| formula | space group | case | functional | cell volume per atom [Å³ per atom] | experiment |
|---|---|---|---|---|---|
| 2H-MoTe2 | No. 194 | -3% equibiaxial strain in (0001) | rev-vdW-DF2 | 24 | unstrained MoTe2 (P63/mmc): volume = 24.96 Å³/atom (diffraction) |
| ordered Sr0.5Ca0.5S | No. 123 | +3% equibiaxial strain in (001) | WC | 26 | - |
| 2H-SiC | P63mc | -3% uniaxial strain along [0001] | vdW-DF2 | 11 | unstrained SiC (P63mc): volume = 10.34 Å³/atom (diffraction) |
| TiRh5 intermetallic | No. 65 | uniaxial strain ε = -1% along [001] | DFT-HSE06 | 14 | - |
| cadmium zinc selenide CdZn2Se3 | No. 44 | at p = 1 GPa | PET-OMAD-S (machine-learned potential) | 24 | - |
| SnSi7 | R3m | -1% biaxial strain in the (0001) plane | GFN1-xTB (tight binding) | 23 | - |
| nickel aluminum germanide NiAlGe | No. 216 | uniaxial strain ε = +2.4% along [110] | rev-vdW-DF2 | 15 | - |
| titanium tin platinum selenide TiSnPtSe6 | No. 156 | +3.6% equibiaxial strain in (0001) | r2SCAN+D3(BJ) | 24 | - |